CMoN2Zr2 (space group P3m1), external pressure of 6 GPa by DFT-PBE => DOS at the Fermi level 0.430 states/eV per atom
C4NbZr3 (space group R-3m), (0001) biaxial strain, ε = -2% by WC => density of states within about 0.2 eV of the Fermi energy 0.271 states/eV per atom
half-Heusler BiLuNi (space group F-43m), ε_biax = -1.5% in the (001) plane, all other strains zero by DFT-PBEsol => lowest optical phonon frequency at Γ (imaginary shown as negative) 134.2 cm^-1
cubic titanium(IV) sulfide by DFT-PBEsol => volume 19 Å^3/atom; vs measured: TiS2 (C2/m): volume 39.12 Å³/atom (diffraction)
vacancy-ordered double perovskite rubidium hexabromostannate, external pressure of 1 GPa by SevenNet-0+D3(BJ) (machine-learned potential) => volume 31 Å^3/atom
As3Ga2In5P4 (space group R3m), (11-20) biaxial strain, ε = +2% by PET-OMat-S (machine-learned potential) => strain energy Es 7.548 meV per atom, average of the two in-plane principal stresses (tension taken as positive) 2.235 GPa
CrHf3Mo2N6 (space group P3m1), -2% [11-20] uniaxial strain by SevenNet-l3i5 (machine-learned potential) (remark: not the ground state) => volume 11 Å^3/atom
NbReS2Se2 (space group P-6m2) by rev-vdW-DF2 => net spin moment 0.1 μB per atom
As3Co12Li2P4 (space group P-6) by DFT-PBE => net spin moment 0.2 μB per atom
Al2InO6Sc (space group R3) by MACE-MPA-0 (machine-learned potential) => shear modulus (VRH average) 96.73 GPa, Young's modulus (Voigt–Reuss–Hill average) 243.9 GPa, elastic stiffness coefficient c11 356.3 GPa, elastic stiffness coefficient c12 151.9 GPa, elastic stiffness coefficient c13 86.01 GPa, elastic stiffness coefficient c33 228.2 GPa
HfS2 (hafnium disulphide) (space group P2_1/c) by PET-OMat-S (machine-learned potential) => energy relative to the P42/nmc phase -163.2 meV per atom
YHf2Zr (space group Pmm2) by DFT-PBEsol => calculated E_gap 0.0 eV
MoNbTe4, atomically thin sheet by DFT (LDA) => density of states within about 0.2 eV of the Fermi energy 0.758 states/eV per atom
SSeZr, atomically thin sheet, in-plane strain: +0.5%, biaxial by DFT-PBEsol => strain energy Es 0.338 meV per atom, mean normal membrane stress (tension positive) 0.433 N/m
NaHF2 (sodium hydrogen fluoride) (space group R-3m), under uniaxial strain of -3.6% in the [0001] direction, other dimensions fixed by HSE06@PBE => calculated E_gap 9.1 eV
GaIn4N6Sc (space group P3m1) by SevenNet-0 (machine-learned potential) (remark: without LO-TO splitting) => highest optical phonon frequency at Γ 620 cm^-1